{"compound": "SnZnV6", "space_group": "Amm2", "method": "r2SCAN", "atomic volume [Å³ per atom]": 14.5}
{"compound": "Al3CoFe", "space_group": "P4mm", "method": "r2SCAN", "largest site-resolved magnetic moment [μB]": 0.81, "μ_0M_s [T]": 0.01, "absolute value of the spin polarization at EF [%]": 7, "magnetic energy difference ΔE = E_other − EFM (lowest-energy other order) [meV per magnetic atom]": -696}
{"compound": "MoNi2Se5", "space_group": "P3m1", "method": "r²SCAN+rVV10", "density ρ [g/cm³]": 6.63, "energy above the convex hull of competing phases [meV atom⁻¹]": 58, "cohesive energy Ec [eV atom⁻¹]": 4.12, "total density of states (TDOS) at EF [per eV per atom]": 0.38}
{"compound": "NiPd2Cu", "space_group": "Fm-3m", "method": "r2SCAN", "heat of formation [eV atom⁻¹]": -0.02}
{"compound": "TiIn6CaNa8S16", "space_group": "P2/m", "method": "HSE06", "heat of formation [eV atom⁻¹]": -1.14}
{"compound": "AlCr2C MAX phase", "space_group": "P6_3/mmc", "method": "linear response in PBEsol", "electron-phonon mass enhancement parameter λ": 0.21}
{"compound": "Nb4Ca3O12F2", "space_group": "R-3m", "method": "G0W0 with the Bethe-Salpeter equation (from r²SCAN)", "energy of the lowest-lying direct excitonic state at the G₀W₀+BSE level [eV]": 4.04, "theoretical exciton binding energy Eb accounted for in the optical band gap [eV]": 0.73}
{"compound": "Y5Si2", "space_group": "C2/m", "method": "r2SCAN", "density ρ [g/cm³]": 4.36, "energy above the convex hull of competing phases [meV atom⁻¹]": 44, "cohesive energy Ec [eV atom⁻¹]": 4.83, "total density of states (TDOS) at EF [per eV per atom]": 0.64}
{"compound": "CrFeAs", "space_group": "P-62m", "system": "double counting: fixed, kelvin: 600", "measured": "CrFeAs (P-62m): band gap 0 eV (metallic, no gap)", "method": "PBEsol+DMFT at 600 K with a fixed double counting, paramagnetic", "DMFT gap in the paramagnetic phase [eV]": 0.0, "long-time local moment from DMFT [μB]": 3.70, "equal-time local moment from DMFT [μB]": 3.9}
{"compound": "RuAl2MgO6", "space_group": "R-3", "method": "r2SCAN", "density ρ [g/cm³]": 4.84, "energy above the convex hull of competing phases [meV atom⁻¹]": 112, "cohesive energy Ec [eV atom⁻¹]": 5.75}
{"compound": "BaSb2Te4", "space_group": "P21/c", "method": "HSEsol", "theoretical minimum direct energy gap [eV]": 1.16, "theoretical band gap with SOC [eV]": 0.74, "density ρ [g/cm³]": 6.08, "energy above the convex hull of competing phases [meV atom⁻¹]": 11}
{"compound": "VTe", "space_group": "R-3m", "measured": "VTe (P63/mmc): volume 20.61 Å³/atom (diffraction)", "method": "r²SCAN+rVV10", "atomic volume [Å³ per atom]": 22.8}
{"compound": "ferroelectric orthorhombic HfO2(111) surface", "method": "r2SCAN", "remark": "may be polar", "surface energy γ [J/m^2]": 1.65}
{"compound": "SnZnCuCrVMg", "space_group": "R-3m", "method": "r2SCAN", "largest site-resolved magnetic moment [μB]": 2.42, "μ_0M_s [T]": 0.00, "absolute value of the spin polarization at EF [%]": 0.00}
{"compound": "Be4Si2BPN8", "space_group": "P1", "method": "r2SCAN", "theoretical Eg [eV]": 5.60}
{"compound": "Ta3SiBi2", "space_group": "P1", "method": "r²SCAN+rVV10", "heat of formation [eV atom⁻¹]": -0.23}
{"compound": "MnMoO4", "space_group": "Pnma", "method": "r2SCAN", "modulus of elasticity in shear [GPa]": 27, "Young's modulus [GPa]": 70}
{"compound": "WAlBaNaO6", "space_group": "P4/nmm", "method": "r2SCAN", "modulus of elasticity in shear [GPa]": 102, "Young's modulus [GPa]": 257}
{"compound": "LaTi3O6", "space_group": "Cc", "method": "r²SCAN+U", "atomic volume [Å³ per atom]": 13.0}
{"compound": "Cu3BiCs2F11", "space_group": "Cm", "method": "HSE06", "net magnetic moment μ [μB/atom]": 0.00}
{"compound": "BeMn2As2(113) surface", "space_group": "P4_2/nmc", "method": "r2SCAN", "remark": "perhaps lowered by a distortion", "surface energy γ [J/m^2]": 0.79}
{"compound": "RhW(011) surface", "space_group": "Pmma", "method": "r2SCAN", "workfunction [eV]": 4.60}
{"compound": "W2Fe4MgBa5KRbO19", "space_group": "P6_3mc", "method": "r2SCAN", "largest site-resolved magnetic moment [μB]": 3.74, "magnetic energy difference ΔE = E_other − EFM (lowest-energy other order) [meV per magnetic atom]": -402}
{"compound": "AlAsF8", "space_group": "C2/m", "method": "diffusion Monte Carlo on cohesion (with LDA's fixed nodes)", "DMC cohesive energy [eV atom⁻¹]": 4.20}